crystal & space group & functional & V/N [Å3/atom] & observed \\
\hline
Ba3Pd2Bi2S & P63/mmc & GGA-PBEsol & 31.0 & - \\
indium(III) selenide & C2/m, #12 & r²SCAN & 28.8 & In2Se3 (R-3m): volume = 27.85 Å³/atom (diffraction) \\
HgZn(SCN)4 & I-4 & r²SCAN & 20.3 & volume = 19.51 Å³/atom (293 K, diffraction) \\
Sr$_2$CoO$_4$ & I4/mmm, #139 & r²SCAN & 12.8 & - \\
RbLi3Cl4 & Pmmm & r2SCAN+rVV10 & 21.1 & - \\
Hf$_4$CuGe & I422, #97 & r²SCAN & 18.9 & - \\
Li$_2$BaSnS$_4$ & I-42m, #121 & r²SCAN & 24.0 & - \\
KTe$_3$ & Pmmn, #59 & r2SCAN+rVV10 & 36.5 & - \\
LiZnGa & P6$_3$/mmc, #194 & r²SCAN & 15.5 & - \\
Rb$_2$TlGe$_3$F$_9$ & P3c1, #158 & r²SCAN & 20.2 & - \\
potassium tellurite & P-3, #147 & r2SCAN+rVV10 & 19.5 & volume = 20.11 Å³/atom (diffraction) \\
MgZnSn2O6 & R3 & HSE & 11.2 & - \\
BaBeS$_2$ & I-4m2, #119 & r2SCAN+rVV10 & 20.6 & - \\
Pt$_2$NbAl & P6$_3$/mmc, #194 & r²SCAN & 16.3 & - \\
NbS$_2$Cl$_2$ & C2/m, #12 & optB86b-vdW & 21.6 & volume = 21.75 Å³/atom (diffraction) \\
CuZrTe2 & P-3m1 & r²SCAN & 23.4 & - \\